GFN1-xTB (tight binding) predicts that Mo2S3Se (space group Pmn21) (-1.5% biaxial strain in the (010) plane) (remark: doubtful: it relaxed to a cell whose proportions differ from the given one's by over 8%) has a volume of 18.0 Å³ per atom.
PBE predicts that rocksalt LaSb (space group No. 225) has a volume of 35.0 Å³ per atom. Measurements on LaSb (Fm-3m) find a volume of 33.93 Å³/atom (diffraction).
r2SCAN gives IrPd5GeSi2 (space group No. 38) (biaxially strained by +3% in the (010) plane) a volume of 15.0 Å³ per atom.
PBEsol predicts that BiTlCs2F6 (space group No. 225) has a volume of 23.7 Å³ per atom. As measured, it has a volume of 23.01 Å³/atom (diffraction).
PBEsol gives fluorite TiO2 a volume of 9.1 Å³ per atom. Experiment gives TiO2 (P42/mnm) a volume of 10.41 Å³/atom (diffraction).
r2SCAN gives NiPdIrSi6 (space group No. 44) a volume of 14.6 Å³ per atom.
LDA gives SnSi5C6 (space group P3m1) (+3% uniaxial strain along [11-20]) a volume of 11.3 Å³ per atom.
MEAM (force field) predicts that L12 PtFe3 (space group No. 221) (-2% uniaxial strain parallel to [001]) has a volume of 12.6 Å³ per atom. In the lab, unstrained PtFe3 (Pm-3m) shows a volume of 12.97 Å³/atom (diffraction).
PBEsol predicts that ZrCaC4 (space group No. 2) (P-1-type order, 50% pairs of dissimilar atoms) has a volume of 12.7 Å³ per atom.
PBE+D3 gives monoclinic Ga2S3 a volume of 21.8 Å³ per atom. As measured, it has a volume of 21.34 Å³/atom (294 K, diffraction).
PBE predicts that ZrGeO4 (space group P-4m2) has a volume of 11.0 Å³ per atom. Experimentally, ZrGeO4 (I41/a) has a volume of 10.41 Å³/atom (diffraction).
PET-OMat-S (machine-learned potential) predicts that rhombohedral BiAlO3 (space group R3c) has a volume of 11.4 Å³ per atom.
SCAN predicts that ThCr2Si2-type BaRu2As2 (space group I4/mmm) has a volume of 21.4 Å³ per atom.
PBE+U predicts that WCr6Ca4O16 (space group No. 5) has a volume of 16.9 Å³ per atom.
LDA gives Hg2SeTe (space group No. 160) (biaxially strained by +2% in the (10-10) plane) a volume of 31.5 Å³ per atom.
PET-OMAD-S (machine-learned potential) gives Al3P2As (space group No. 44) (-1% uniaxial strain parallel to [001]) a volume of 21.2 Å³ per atom.